First-principles data

[PET-OMat-S (machine-learned potential)] AlB2-type LuB2: volume = 11.3 A^3/atom; vs expt.: volume 11.26 Å³/atom (diffraction)
[LDA] Al2PSb (R3m): volume = 24.0 A^3/atom
[PBEsol] BaSrCa2Sb2O (I4mm, tetragonal), -1.2% isotropic strain within the (001) plane: volume = 27.8 A^3/atom
[WC] LaAgO2 (P63/mmc, hexagonal): volume = 19.1 A^3/atom
[PET-MAD-S 1.6 (machine-learned potential)] GaAl3As4 (R3m): volume = 22.9 A^3/atom
[PBEsol] SnFBr (P4/nmm, tetragonal): volume = 20.9 A^3/atom
[HSE06] Al6NP5 (P3m1): volume = 18.7 A^3/atom
[HSE12s] PdNiGe (P4/nmm, tetragonal), -1.5% isotropic strain within the (110) plane: volume = 13.0 A^3/atom